DFT results

V2GeC MAX phase | revPBE+D3 | isotropic shear modulus: 120 GPa | isotropic Young's modulus: 301 GPa | isotropic Poisson's ratio: 0.261 | elastic constant C11: 322 GPa | elastic constant C12: 139 GPa | elastic constant C13: 160 GPa
PdH [No. 225] | r²SCAN+D3 | isotropic shear modulus: 43.2 GPa | isotropic Young's modulus: 121 GPa | isotropic Poisson's ratio: 0.397 | elastic constant C11: 226 GPa | elastic constant C12: 182 GPa | elastic constant C13: 182 GPa
Ba2YCu3O7 [Pmmm] | vdW-DF2 | isotropic shear modulus: 48.0 GPa | isotropic Young's modulus: 123 GPa | isotropic Poisson's ratio: 0.287 | elastic constant C11: 188 GPa | elastic constant C12: 105 GPa | elastic constant C13: 50.9 GPa; vs experiment: shear modulus = 38.5 GPa (291 K, bulk YBCO with microcracks), Young's modulus = 157.9 GPa (powder, 0 K, ultrasonic pulse-echo), Poisson's ratio = 0.163 (4.2% porosity, nominal oxygen content)
NaCl-type SrSe | OFR2 | isotropic shear modulus: 30.5 GPa | isotropic Young's modulus: 75.3 GPa | isotropic Poisson's ratio: 0.237 | elastic constant C11: 110 GPa | elastic constant C12: 16.4 GPa | elastic constant C13: 16.4 GPa
Ta4AlC3 [P63/mmc] | GGA-PBEsol | isotropic shear modulus: 160 GPa | isotropic Young's modulus: 395 GPa | isotropic Poisson's ratio: 0.236 | elastic constant C11: 465 GPa | elastic constant C12: 159 GPa | elastic constant C13: 153 GPa; vs experiment: shear modulus = 132 GPa, Young's modulus = 324 GPa, Poisson's ratio = 0.23 (β)
C15 ZrFe2 [No. 227] | r²SCAN+rVV10 | isotropic shear modulus: 87.2 GPa | isotropic Young's modulus: 216 GPa | isotropic Poisson's ratio: 0.240 | elastic constant C11: 237 GPa | elastic constant C12: 89.2 GPa | elastic constant C13: 89.2 GPa; vs experiment: shear modulus = 75.6 GPa (longitudinal and transverse sound velocities), Young's modulus = 186 GPa (polycrystal, sound velocities), Poisson's ratio = 0.26 (polycrystal, derived from the sound-velocity E and G of Okada et al.)
cubic perovskite TlMnCl3 [No. 221] | RPBE | isotropic shear modulus: 13.0 GPa | isotropic Young's modulus: 33.7 GPa | isotropic Poisson's ratio: 0.293 | elastic constant C11: 42.3 GPa | elastic constant C12: 19.5 GPa | elastic constant C13: 19.5 GPa
NaLiHSiB3O8 [P21/c] | r²SCAN | isotropic shear modulus: 38.2 GPa | isotropic Young's modulus: 94.3 GPa | isotropic Poisson's ratio: 0.235 | elastic constant C11: 126 GPa | elastic constant C12: 28.5 GPa | elastic constant C13: 13.9 GPa
HoMnO3 [P63cm] | r²SCANh | isotropic shear modulus: 82.4 GPa | isotropic Young's modulus: 214 GPa | isotropic Poisson's ratio: 0.300 | elastic constant C11: 245 GPa | elastic constant C12: 122 GPa | elastic constant C13: 138 GPa
zincblende AlP [No. 216] | GGA-PBE | isotropic shear modulus: 46.9 GPa | isotropic Young's modulus: 118 GPa | isotropic Poisson's ratio: 0.261 | elastic constant C11: 125 GPa | elastic constant C12: 61.1 GPa | elastic constant C13: 61.1 GPa
α-BeH2 | RPBE | isotropic shear modulus: 21.4 GPa | isotropic Young's modulus: 46.0 GPa | isotropic Poisson's ratio: 0.0731 | elastic constant C11: 31.8 GPa | elastic constant C12: -3.2 GPa | elastic constant C13: -0.1 GPa
Ti2CS [No. 194] | HSE06+D3 | isotropic shear modulus: 165 GPa | isotropic Young's modulus: 396 GPa | isotropic Poisson's ratio: 0.199 | elastic constant C11: 398 GPa | elastic constant C12: 121 GPa | elastic constant C13: 126 GPa; vs experiment: shear modulus = 128 GPa (hexagonal MAX phase, polycrystal, 298 K, sound velocities), Young's modulus = 293 GPa (polycrystal, sound velocity), Poisson's ratio = 0.16 (ultrasonic pulse-echo sound velocities)
alpha-Mg3Bi2 | vdW-DF-cx | isotropic shear modulus: 16.6 GPa | isotropic Young's modulus: 43.6 GPa | isotropic Poisson's ratio: 0.314 | elastic constant C11: 63.6 GPa | elastic constant C12: 33.9 GPa | elastic constant C13: 21.7 GPa; vs experiment: shear modulus = 13.4 GPa (resonant ultrasound spectroscopy), Young's modulus = 36 GPa (by resonant ultrasound spectroscopy)
rocksalt YbS [No. 225] | revPBE | isotropic shear modulus: 46.2 GPa | isotropic Young's modulus: 108 GPa | isotropic Poisson's ratio: 0.170 | elastic constant C11: 142 GPa | elastic constant C12: 11.4 GPa | elastic constant C13: 11.4 GPa
BaMn2P2 [No. 139] | r²SCAN+D3 | isotropic shear modulus: 38.7 GPa | isotropic Young's modulus: 94.7 GPa | isotropic Poisson's ratio: 0.223 | elastic constant C11: 129 GPa | elastic constant C12: 16.2 GPa | elastic constant C13: 32.7 GPa
Mn2SiO4 [No. 62] | BLYP | isotropic shear modulus: 24.5 GPa | isotropic Young's modulus: 68.2 GPa | isotropic Poisson's ratio: 0.394 | elastic constant C11: 137 GPa | elastic constant C12: 78.0 GPa | elastic constant C13: 63.9 GPa; vs experiment: shear modulus = 53.1 GPa (single crystal, 295 K, Brillouin spectroscopy), Poisson's ratio = 0.32 (single crystal, 295 K, Brillouin spectroscopy)